Simulation summary

NaTmS2 [R-3m, No. 166] was studied in r2SCAN, where its volume equals 22.1 Å³/atom. In the lab, NaTmS2 (R-3m) shows a volume of 21.88 Å³/atom (293 K, diffraction). Ga2GeSe(1 1 0) surface [I-42d, No. 122] (film 10.1 angstroms in thickness) was studied in vdW-DF-cx, where its electron affinity equals 3.94 eV.